DFT results

YTi$_{3}$ (P6$_{3}$/mmc); r2SCAN; phonon-induced electrical resistivity parallel to the basal plane at 300 K 60.84 micro-ohm cm; e-ph resistivity at 300 K (I ∥ c) 85.47 micro-ohm cm; EPC constant λ 0.539; mean free path of electrons at 300 K 2.958 nm
SrLaZn2Sb2 (P-3m1); r2SCAN; phonon-induced electrical resistivity parallel to the basal plane at 300 K 80.53 micro-ohm cm; e-ph resistivity at 300 K (I ∥ c) 72.56 micro-ohm cm; EPC constant λ 0.616; mean free path of electrons at 300 K 3.271 nm
Ga$_{3}$NAs$_{2}$ (P3m1), at 1.5 gigapascals; PBEsol (remark: doubtful); phonon-induced electrical resistivity parallel to the basal plane at 300 K 66.61 micro-ohm cm; e-ph resistivity at 300 K (I ∥ c) 161.4 micro-ohm cm; EPC constant λ 0.195; mean free path of electrons at 300 K 10.61 nm
Ti$_{3}$Cu$_{2}$ (I4/mmm); PBEsol (remark: doubtful); phonon-induced electrical resistivity parallel to the basal plane at 300 K 83.77 micro-ohm cm; e-ph resistivity at 300 K (I ∥ c) 170.5 micro-ohm cm; EPC constant λ 1.731; mean free path of electrons at 300 K 1.182 nm
Y$_{3}$PS$_{2}$ (P$\bar{3}$m1); r2SCAN; phonon-induced electrical resistivity parallel to the basal plane at 300 K 20.62 micro-ohm cm; e-ph resistivity at 300 K (I ∥ c) 19.79 micro-ohm cm; EPC constant λ 0.456; mean free path of electrons at 300 K 6.838 nm
HfPd$_{2}$P$_{2}$ (P$\bar{3}$m1); r2SCAN; phonon-induced electrical resistivity parallel to the basal plane at 300 K 25.49 micro-ohm cm; e-ph resistivity at 300 K (I ∥ c) 24.36 micro-ohm cm; EPC constant λ 0.679; mean free path of electrons at 300 K 3.839 nm
ordered Ca$_{2}$Sb$_{0.5}$As$_{0.5}$ (P4/mmm); r2SCAN; phonon-induced electrical resistivity parallel to the basal plane at 300 K 32.20 micro-ohm cm; e-ph resistivity at 300 K (I ∥ c) 28.47 micro-ohm cm; EPC constant λ 0.234; mean free path of electrons at 300 K 9.032 nm
AlB2-type MgB$_{2}$; PBEsol; phonon-induced electrical resistivity parallel to the basal plane at 300 K 5.902 micro-ohm cm; e-ph resistivity at 300 K (I ∥ c) 5.432 micro-ohm cm; EPC constant λ 0.592; mean free path of electrons at 300 K 19.53 nm [measured: resistivity 9.6 μΩ cm (polycrystal, 300 K), resistivity 10 μΩ cm (AlB2 type, 300 K, clean sample), electron–phonon coupling constant 0.9 (by McMillan's formula, from measured Tc and average phonon energy, mu* = 0.1 assumed)]
ordered HfTa$_{0.5}$Nb$_{0.5}$N$_{2}$ (P3m1); r2SCAN; phonon-induced electrical resistivity parallel to the basal plane at 300 K 64.10 micro-ohm cm; e-ph resistivity at 300 K (I ∥ c) 63.98 micro-ohm cm; EPC constant λ 0.368; mean free path of electrons at 300 K 5.207 nm
Pt3Pd2Cu (P-3m1); r2SCAN; phonon-induced electrical resistivity parallel to the basal plane at 300 K 9.538 micro-ohm cm; e-ph resistivity at 300 K (I ∥ c) 16.23 micro-ohm cm; EPC constant λ 0.380; mean free path of electrons at 300 K 7.250 nm
ordered Ti$_{0.25}$Zr$_{0.75}$ (Pm$\bar{3}$m); r2SCAN; phonon-induced electrical resistivity parallel to the basal plane at 300 K 43.09 micro-ohm cm; e-ph resistivity at 300 K (I ∥ c) 43.37 micro-ohm cm; EPC constant λ 1.336; mean free path of electrons at 300 K 1.671 nm
RuMo$_{5}$Al$_{2}$ (P$\bar{4}$m2); r2SCAN; phonon-induced electrical resistivity parallel to the basal plane at 300 K 20.48 micro-ohm cm; e-ph resistivity at 300 K (I ∥ c) 19.07 micro-ohm cm; EPC constant λ 0.401; mean free path of electrons at 300 K 6.118 nm